Calculated properties

- Mg4HfSiO8 in C2/m, -2% uniaxial strain along [010]: GGA-PBE a 10.51 Å, b-axis length 5.851 Å, cell parameter along the c axis 6.021 Å, theoretical density 4.717 g/cm3, avg. NN distance rNN 1.910 Å, shortest bond length from O to its first coordination sphere 1.802 Å
- Y-Fe-Al compound Y₆Fe₁₆Al₇ in Fm3̄m, No. 225: GGA-PBE a 12.24 Å
- potassium osmium sulfide KOs₂S₆ in Fd3̄m, No. 227: GGA-PBE a 12.01 Å, theoretical density 4.693 g/cm3, avg. NN distance rNN 2.469 Å
- Gd-Re-Sn compound GdRe₆Sn₆ in P6/mmm, No. 191: PBE+U a 5.539 Å, cell parameter along the c axis 9.400 Å
- Ni-Pd-In compound Ni₂PdIn₃ in Cmmm, No. 65: r²SCAN a 5.413 Å, b-axis length 9.217 Å, cell parameter along the c axis 4.379 Å, theoretical density 8.639 g/cm3, avg. NN distance rNN 2.659 Å, shortest bond length from Pd to its first coordination sphere 2.672 Å
- C15 TaV2 in Fd-3m: GGA-PBE a 7.142 Å, theoretical density 10.31 g/cm3, avg. NN distance rNN 2.670 Å, shortest bond length from Ta to its first coordination sphere 2.961 Å, longest center-to-vertex distance in the Ta coordination polyhedron 3.092 Å; vs experimental value: a = 7.16 Å (diffraction)
- ordered Hf₀.₅Zr₀.₅Si in P2₁/m, No. 11, (001) biaxial strain, ε = +0.5%: GGA-PBE a 5.312 Å, b-axis length 3.819 Å, cell parameter along the c axis 6.933 Å, theoretical density 7.695 g/cm3, avg. NN distance rNN 2.609 Å, shortest bond length from Zr to its first coordination sphere 2.730 Å
- Ga₃PAs₂ in P3m1, No. 156, -3% strain applied along the [11̄00] axis: GGA-PBEsol a 3.858 Å, cell parameter along the c axis 19.54 Å, theoretical density 5.041 g/cm3, avg. NN distance rNN 2.380 Å, shortest bond length from Ga to its first coordination sphere 2.359 Å, longest center-to-vertex distance in the Ga coordination polyhedron 2.456 Å
- Ga₄Te₂SeS in P3m1, No. 156: PBE+D3(BJ) a 3.902 Å, cell parameter along the c axis 16.05 Å, theoretical density 5.063 g/cm3, avg. NN distance rNN 2.495 Å, shortest bond length from S to its first coordination sphere 2.437 Å, longest center-to-vertex distance in the S coordination polyhedron 2.437 Å
- tungsten titanium oxide WTiO₄ in Cmmm, No. 65: GGA-PBE a 6.685 Å, b-axis length 6.925 Å, cell parameter along the c axis 2.875 Å, theoretical density 7.378 g/cm3, avg. NN distance rNN 1.992 Å, shortest bond length from W to its first coordination sphere 1.973 Å
- ordered FeSn₀.₂₅Ge₁.₇₅ in Amm2, No. 38, (100) biaxial strain, ε = -1%: GGA-PBEsol a 4.960 Å, b-axis length 8.314 Å, cell parameter along the c axis 8.235 Å, theoretical density 8.319 g/cm3, avg. NN distance rNN 2.494 Å, shortest bond length from Sn to its first coordination sphere 2.600 Å
- Na3Cl2Br in P-6m2, +1.5% biaxial strain in the (0001) plane: GGA-PBEsol a 4.003 Å, cell parameter along the c axis 10.44 Å, theoretical density 2.518 g/cm3, avg. NN distance rNN 2.869 Å, shortest bond length from Cl to its first coordination sphere 2.844 Å, longest center-to-vertex distance in the Cl coordination polyhedron 2.904 Å